Computed values

When Al$_2$GaSb$_3$ [P3m1] is calculated with revPBE+D3(BJ), the electron band mass is 0.07 m_e.

We ran DFT (PBE) on TaLaPb$_2$O$_6$ [C2/m] and found that its electron band mass is 0.37 m_e.

We ran rev-vdW-DF2 on GeBi$_3$SbS$_7$ [P3m1] and found that its electron band mass is 0.23 m_e.

When monoclinic potassium hexachlorostannate (+2.4% biaxial (010) strain at constant perpendicular cell length) is calculated with TASK, the electron band mass is 1.29 m_e.

When Al$_4$InP$_5$ [R3m] (+0.5% uniaxial strain parallel to [0001]) is calculated with DFT (PBE), the electron band mass is 0.34 m_e.

When ScB$_5$N$_6$ [Cm] is calculated with LAK (remark: doubtful), the electron band mass is 1.19 m_e.

When KNiPS4 [P42/mnm] is calculated with TPSS, the electron band mass is 1.06 m_e.

We ran DFT (PBEsol) on GaInP$_2$ [Pmn2$_1$] and found that its electron band mass is 0.08 m_e. When GaInP2 (alloy, F-43m) is measured, the electron mass is 0.092 m_e (film, optically detected cyclotron resonance).

When ScYCaTe$_2$Se$_2$ [P2/m] is calculated with DFT (PBEsol) (remark: doubtful), the electron band mass is 0.32 m_e.

We ran rev-vdW-DF2 on MoW$_3$Te$_8$ [Pmm2] ((010) biaxial strain, ε = -1.5%) (remark: doubtful) and found that its electron band mass is 0.41 m_e.

We ran DFT (PBE) on β-chromium phosphate (remark: not the ground state) and found that its electron band mass is 1.09 m_e.

When MgHfSi2O7 [C2] is calculated with DFT (PBEsol), the electron band mass is 0.63 m_e.

When TiSiC2 [R3m] is calculated with rSCAN, the electron band mass is 0.72 m_e.

We ran DFT (PBEsol) on LaLuTaNbO8 [P2] (+2% biaxial strain in the (010) plane) and found that its electron band mass is 2.31 m_e.

We ran DFT (r2SCAN) on SnHfLaNaO$_6$ [I$\bar{4}$] (+1.6% [110] uniaxial strain, lateral dimensions fixed) (remark: doubtful) and found that its electron band mass is 0.79 m_e.

When Cd$_2$Cs$_2$Cl$_3$I$_3$ [P$\bar{4}$m2] is calculated with DFT (PBE), the electron band mass is 0.15 m_e.